Calculated properties

Ge2N4Sn (space group Imma, no. 74), (001)-plane biaxial strain: -2% by DFT-PBEsol → atomic volume 10.8 Å³ per atom
face-centered cubic gold by MACE-MPA-0 (machine-learned potential) → atomic volume 18.1 Å³ per atom; vs experiment: volume 16.96 Å³/atom (diffraction)
high quartz (silicon dioxide), +3% [1-100] uniaxial strain by DFT-r2SCAN → atomic volume 13.8 Å³ per atom; vs experiment: unstrained SiO2 (P6222): volume 13.23 Å³/atom (diffraction)
perovskite-type BRh3Y, (110)-plane biaxial strain: +3% by SevenNet-l3i5 (machine-learned potential) → atomic volume 15.4 Å³ per atom; vs experiment: unstrained BRh3Y (Pm-3m): volume 14.44 Å³/atom (diffraction)
AlAsInP (space group R3m, no. 160), (11-20)-plane biaxial strain: -0.8% by DFT-PBE → atomic volume 24.7 Å³ per atom
CdSSnTe (space group R3m, no. 160) by PET-OMat-S (machine-learned potential) → atomic volume 32.5 Å³ per atom
rutile vanadium dioxide (space group P42/mnm, no. 136) by DFT-PBEsol → atomic volume 9.6 Å³ per atom; vs experiment: volume 9.77 Å³/atom (diffraction)
SiGe (space group P-3m1), -1.2% biaxial strain in the (0001) plane by DFT-PBEsol → atomic volume 21.0 Å³ per atom
CaAl2Si2-type As2BaCd2 by DFT-PBE → atomic volume 28.5 Å³ per atom
ordered Ge0.25Si0.75 (space group Fmm2, no. 42) by GFN1-xTB (tight binding) → atomic volume 23.7 Å³ per atom
InS (indium monosulfide) (space group P-6m2, no. 187) by SevenNet-l3i5+D3(BJ) (machine-learned potential) → atomic volume 26.7 Å³ per atom; vs experiment: InS (Pnnm): volume 23.29 Å³/atom (diffraction)
Mo2N (dimolybdenum nitride) (space group R-3m, no. 166) by r2SCAN+D3(BJ) → atomic volume 11.9 Å³ per atom; vs experiment: Mo2N (I41/amd): volume 11.76 Å³/atom (diffraction)
1T-tin(IV) selenide (space group P-3m1, no. 164) by r2SCAN+rVV10 → atomic volume 26.3 Å³ per atom; vs experiment: volume 25.73 Å³/atom (diffraction)
Al2GaInSb4 (space group Pm, no. 6), -1% [001] uniaxial strain by DFT-PBEsol → atomic volume 30.3 Å³ per atom
AlGa2InSb4 (space group P1, no. 1), P1-ordered, unlike-pair fraction 80% by PET-OMat-S (machine-learned potential) → atomic volume 31.6 Å³ per atom
nitratine (sodium nitrate) (space group R-3c, no. 167) by DFT (LDA) → atomic volume 11.4 Å³ per atom; vs experiment: volume 12.48 Å³/atom (293 K, diffraction)
BiPd (space group P63/mmc, no. 194) by DFT-PBEsol → atomic volume 22.5 Å³ per atom; vs experiment: volume 22.04 Å³/atom (diffraction)
GeSb2Se4 (space group I-4m2, no. 119), at p = 4 GPa by WC → atomic volume 24.6 Å³ per atom
Ag2CoPb (space group Fm-3m, no. 225) by EAM (force field) (remark: not the ground state) → atomic volume 18.8 Å³ per atom
CoMn2O3 (space group Immm, no. 71), (001)-plane biaxial strain: -2.4% by MACE-MPA-0 (machine-learned potential) → atomic volume 10.9 Å³ per atom
In6AlP5As2 (space group R3m), +3% biaxial strain in the (0001) plane by PET-OMat-S (machine-learned potential) → atomic volume 27.6 Å³ per atom
ordered In0.25Ga0.75As (space group P-43m, no. 215) by MACE-MPA-0 (machine-learned potential) → atomic volume 25.3 Å³ per atom
W2MoReS8 (space group Cm), +1% biaxial strain in the (100) plane by PBE+D3(BJ) → atomic volume 17.5 Å³ per atom
RbPbI2Br (space group P4/mmm), at 2 GPa by PET-OMAD-S (machine-learned potential) → atomic volume 41.7 Å³ per atom
Al5BN5P (space group P3m1, no. 156), +2.4% [0001] uniaxial strain by PET-OMat-S (machine-learned potential) → atomic volume 11.1 Å³ per atom
PbS2Zn (space group R-3m, no. 166) by DFT-PBEsol → atomic volume 20.4 Å³ per atom
ordered Cd0.5Zn0.5Se (space group R3m, no. 160) by PBEsol+D3 → atomic volume 24.9 Å³ per atom
CuBiO2 (space group R-3m) by SevenNet-l3i5 (machine-learned potential) → atomic volume 13.7 Å³ per atom
Bi2In3K3 (space group P-6m2, no. 187) by DFT-r2SCAN (remark: doubtful: the k-mesh, or the interpolation on it, may be too coarse) → atomic volume 38.3 Å³ per atom
Ge5Si3 (space group Pm) by DFT-PBEsol → atomic volume 21.6 Å³ per atom
ordered Mo0.25W0.75 (space group Fm-3m, no. 225) by PW91 → atomic volume 16.1 Å³ per atom
Ni3PtSi4 (space group R3, no. 146), +1.6% [0001] uniaxial strain by PET-MAD-S 1.6 (machine-learned potential) → atomic volume 12.1 Å³ per atom